DFT results

[HISS] (1 0 0) MgZn3O4 surface (space group I4/mmm), 8.5-Å-thick slab: calculated energy gap = 3.59 eV [measured: Mg0.25Zn0.75O (alloy, wurtzite, P63mc): band gap 3.8 eV (film, 300 K, optical absorption)]
[HSE06] (1 0 0) Zr4TaC4 surface (space group I4/m), 3.6-Å-thick slab: calculated energy gap = 0.00 eV
[LDA] HfTiS2Se2 (space group C2/m), isolated sheet, 4-layer: calculated energy gap = 0.00 eV
[N12-SX] (1 1 0) BaSrSi surface (space group F-43m), 10.9-Å-thick slab: calculated energy gap = 0.51 eV
[r²SCAN+D3(BJ)] Sb4SeTe5 (space group P2/m), isolated sheet, thickness 1 layer: calculated energy gap = 0.76 eV
[HISS+SOC] (1 0 0) In5PAs2Sb2 surface (space group Imm2), 6.6-Å-thick slab: calculated energy gap = 1.00 eV
[PBEsol] CePtIn (space group P-62m): calculated energy gap = 0.00 eV [measured: band gap 0 eV (a metal, no gap)]
[HSE06] (1 1 0) Co2Si surface (space group Pnma), 7.3-Å-thick slab: calculated energy gap = 0.00 eV [measured: bulk Co2Si (Pnma): band gap 0 eV (metallic, no gap)]
[PBEsol] (1 1 0) YPdNiIn surface (space group F-43m), 4.6-Å-thick slab: calculated energy gap = 0.00 eV
[EV93] SnGe4C (space group Cm), (010) surface, 7.6 Å film: calculated energy gap = 0.25 eV
[HISS+SOC] (0 0 1) WTiO4 surface (space group P21), 15.2-Å-thick slab: calculated energy gap = 0.67 eV
[vdW-DF2] Ta3W2Ru (space group P4/mmm): calculated energy gap = 0.00 eV
[r2SCAN] Y4Ir3Cu (space group P4/mmm): calculated energy gap = 0.00 eV
[HSE06] Y2CuAl3 (space group Cm): calculated energy gap = 0.00 eV
[mBEEF] CdAs2 (space group Pna21): calculated energy gap = 1.26 eV [measured: CdAs2 (tetragonal, I4122): band gap 1.0 eV]
[HISS] (1 0 1) Ba2La4As3N2 surface (space group I4/mmm), 9.5-Å-thick slab: calculated energy gap = 0.00 eV
[HSE12] InRhF6 (space group C2/m): calculated energy gap = 4.73 eV
[HSE06] Bi5Sb3O14 (space group P-1): calculated energy gap = 2.38 eV
[r²SCAN+D3(BJ)] AgCuS6 (space group C2/m), sheet, 2 layers: calculated energy gap = 0.00 eV
[HISS] Cs3Rb2CuSb2 (space group R-3m): calculated energy gap = 1.74 eV
[CAM-B3LYP] MgMnSe2 (space group P-4m2): calculated energy gap = 5.28 eV
[HSE06] Cu2HfSSe2 (space group C2/m), (001) surface, 6.6 Å film: calculated energy gap = 1.41 eV
[r2SCAN] (1 1 0) YRhPdIn surface (space group F-43m), 7.0-Å-thick slab: calculated energy gap = 0.00 eV
[HSE06] (0 0 1) MgZnSi2O6 surface (space group C2/c), 7.4-Å-thick slab: calculated energy gap = 4.26 eV